Computed values

## NiAs-type MgTe (P63/mmc), +4.5% shear strain between [1-100] and [11-20]
r²SCAN+D3(BJ)-ATM results
remark: without LO-TO splitting
highest phonon wavenumber at q = 0 (without LO–TO splitting): 314 cm-1

## Ga4BSb5 (Imm2)
DFT (PBEsol) results
Hill shear modulus: 36.21 GPa
Young's modulus (Voigt–Reuss–Hill average): 89.90 GPa
Poisson's ratio (Hill): 0.241
calculated Vickers hardness (empirical relation): 5.468 GPa
longitudinal acoustic velocity (polycrystalline average): 4.307 km/s
isotropic aggregate VS: 2.515 km/s

## orthorhombic TaSi2 (Cmcm)
DFT (LDA) results
density of states within about 0.2 eV of the Fermi energy: 0.409 states/eV per atom

## monoclinic Te2O2SeS (Pm)
rVV10 results
maximum phonon frequency at Γ (simulation cell): 558.6 cm-1

## rhombohedral NaAg2InCl6 (R3), under biaxial strain of -3% in the (0001) plane
DFT (r2SCAN) results
wavenumber of the lowest-lying optical phonon at the Brillouin zone centre (negative if imaginary): 42.66 cm-1
orientationally averaged electronic relative permittivity εr,∞: 3.405
orientationally averaged refractive index in the long-wavelength limit: 1.845

## rhombohedral MgHg4S5 (R3m)
r²SCAN+rVV10 results
remark: doubtful: the gap is so narrow that the bands may be inverted
average electron effective mass: 0.04 m₀

## Sr2SbBr (R-3m)
DFT (PBEsol) results
bulk modulus K: 25 GPa

## rhombohedral NbSe2 (R-3m)
DFT (LDA) results
average volume per atom: 20.8 Å³ per atom
observed: NbSe2 (P-6m2): volume 22.24 Å³/atom (diffraction)

## rhombohedral HgAl2Se2 (R-3m)
PET-OMAD-S (machine-learned potential) results
remark: doubtful: it relaxed to a cell whose proportions differ from the given one's by over 8%
elastic stiffness constant C44: 4.90 GPa
Poisson's ratio (Hill): 0.279

## hexagonal ScV2B6 (P6/mmm)
PET-OMat-S (machine-learned potential) results
average volume per atom: 8.5 Å³ per atom

## tetragonal Y3Hg2In (P4/mmm)
DFT (PBEsol) results
average volume per atom: 25.0 Å³ per atom

## rhombohedral Ti2GaN (R-3m)
PET-OMat-S (machine-learned potential) results
average volume per atom: 13.2 Å³ per atom

## monoclinic Ge2O3 (P21/c)
hybrid DFT (HSE06) results
calculated min. direct gap: 3.046 eV

## WZrS2Se2 (P3m1), -0.8% biaxial strain in the (0001) plane
r²SCAN+rVV10 results
strain component in the direction normal to (0001): 0.310 %

## W3Zn (Pm-3n)
hybrid DFT (HSE06) results
calculated E_gap: 0.00 eV

## orthorhombic MgCd2Hg2Se5 (Imm2)
DFT (PBEsol) results
Hill shear modulus: 14.80 GPa
Young's modulus (Voigt–Reuss–Hill average): 40.45 GPa
Poisson's ratio (Hill): 0.367
longitudinal acoustic velocity (polycrystalline average): 3.369 km/s
isotropic aggregate VS: 1.545 km/s
Debye temperature from elastic constants: 170.7 K

## VS2 (R3m)
DFT (LDA) results
magnetization M: 0.00 μB/atom

## Rh3Cu2In (P4/mmm)
DFT (PBEsol) results
wavenumber of the lowest-lying optical phonon at the Brillouin zone centre (negative if imaginary): 107.6 cm-1

## cubic K2NaAuF6 (Fm-3m)
SCAN results
remark: doubtful: it includes the strain energy of another functional's geometry
ΔHf: -2.23 eV atom⁻¹

## tetragonal Sr2InO3F (P4/nmm), lattice fixed to that of Ba2InO3F
SevenNet-0 (machine-learned potential) results
wavenumber of the lowest-lying optical phonon at the Brillouin zone centre (negative if imaginary): -89.97 cm-1

## monoclinic FeNi2Te4 (C2/m), under biaxial strain of +1% in the (001) plane
PBEsol+SOC results
density of states within about 0.2 eV of the Fermi energy: 0.842 states/eV per atom

## MgTaPt6 (Cmmm)
DFT (PBEsol) results
longitudinal acoustic velocity (polycrystalline average): 4.502 km/s
isotropic aggregate VS: 2.303 km/s
Debye temperature from elastic constants: 309.5 K

## ZrZnSn2 (P4/mmm), at 1.5 GPa
hybrid DFT (HSE06) results
average volume per atom: 20.8 Å³ per atom

## trigonal InAl5N6 (P31m)
DFT (LDA) results
remark: doubtful: it includes the strain energy of another functional's geometry
ΔHf: -1.42 eV atom⁻¹

## monoclinic SnGeSi6 (Pm), +1.5% shear deformation between [100] and [001]
DFT (r2SCAN) results
remark: without LO-TO splitting
highest phonon wavenumber at q = 0 (without LO–TO splitting): 499 cm-1

## tetragonal Ga2MoWO8F2 (P-4m2)
DD-RSH-CAM results
calculated E_gap: 6.86 eV

## B19 TiAu (Pmma), +1% biaxial strain in the (001) plane
r²SCAN+rVV10 results
remark: doubtful: the average over energy may be far from the value at the Fermi level itself, and can even change the other way
density of states within about 0.2 eV of the Fermi energy: 0.747 states/eV per atom

## TiWCu (P4/nmm)
EAM (force field) results
bulk modulus K: 146 GPa

## rhombohedral TiSn2S3Se3 (R3)
r²SCAN+D3(BJ) results
ΔHf: -0.76 eV atom⁻¹

## rhombohedral Ga3Al2PAs4 (R3m), ε_[11-20] = -2.4%, uniaxial
DFT (PBEsol) results
average volume per atom: 21.9 Å³ per atom

## orthorhombic Co4HfNbSi4 (Cmmm), ε_[100] = +1.6%, uniaxial
hybrid DFT (HSE06) results
density of states within about 0.2 eV of the Fermi energy: 0.305 states/eV per atom
energy difference ΔE with respect to the unstrained lattice: 3.746 meV atom⁻¹
uniaxial stress σ (positive in tension): 5.755 GPa

## Hf2WAl3 (R-3m), +3% uniaxial strain along [0001]
SG4 results
average volume per atom: 17.5 Å³ per atom